First-principles data

GGA-PBE gives Be4Al4C5 [R3m] an average volume per atom of 9 A^3/atom.
r²SCAN+rVV10 gives stannous chloride [Cm] an average volume per atom of 26 A^3/atom. Experiment gives SnCl2 (Pnma) a volume of 26.49 Å³/atom (diffraction).
HSE gives Ag7ZrF15 [Cm] an average volume per atom of 15 A^3/atom.
r²SCAN predicts that ReNaF$_{6}$ [Fm$\bar{3}$m] has an average volume per atom of 18 A^3/atom.
r²SCAN+rVV10 predicts that Hg5Te2Br12 [P1] has an average volume per atom of 33 A^3/atom.
r²SCAN+U gives FeF3 [R-3] an average volume per atom of 14 A^3/atom. As measured, FeF3 (R-3c) has a volume of 12.98 Å³/atom (diffraction).
GGA-PBE predicts that sodium niobate [Pnma] has an average volume per atom of 12 A^3/atom. Experiment gives NaNbO3 (Pbcm) a volume of 11.88 Å³/atom (diffraction).
r²SCAN predicts that CoHBO$_{3}$ [Cc] has an average volume per atom of 8 A^3/atom.
r²SCAN gives rubidium calcium chloride [Pnma] an average volume per atom of 30 A^3/atom.
r²SCAN gives lithium zinc phosphide [F$\bar{4}$3m] an average volume per atom of 15 A^3/atom. In the lab, it shows a volume of 16.08 Å³/atom (diffraction).
r²SCAN predicts that SnNi$_{5}$La [P6$_{3}$/mmc] has an average volume per atom of 15 A^3/atom.
r²SCAN+rVV10 predicts that Al$_{2}$Cu$_{2}$SeS$_{3}$ [C2] has an average volume per atom of 19 A^3/atom.
GGA-PBE predicts that HoNiBi [F-43m] has an average volume per atom of 23 A^3/atom.
GGA-PBE gives NbCo3B2 [P6422] (no spin) an average volume per atom of 10 A^3/atom.
r²SCAN+D4 predicts that IrTeBr [C2/m] has an average volume per atom of 26 A^3/atom.
r²SCAN+rVV10 gives IrBa$_{2}$O$_{5}$ [P4/mmm] an average volume per atom of 17 A^3/atom.